Calculated properties

| crystal | symmetry | case | expt. | functional | result |
|---|---|---|---|---|---|
| PtSeTe | P3m1, #156 | - | - | rev-vdW-DF2 | average volume per atom 23.4 A^3/atom |
| tin monosulfide (SnS) | P63/mmc, #194 | - | - | PBEsol | D(E) averaged from about 0.2 eV below to about 0.2 eV above EF 0.203 states/eV per atom; average Fermi velocity 6.519 10⁵ m/s; relative energy vs. the Cmcm polymorph 109.0 meV per atom |
| BaPd2As2 | P4/mmm | - | band gap 0 eV (a metal, no gap) | LAK | theoretical bandgap 0.00 eV |
| L21 VFe2Al | - | -3% [001] uniaxial strain | - | PET-OMat-S (machine-learned potential) | lowest q = 0 optical phonon frequency ν_opt (minus sign if imaginary) 238.0 cm⁻¹ |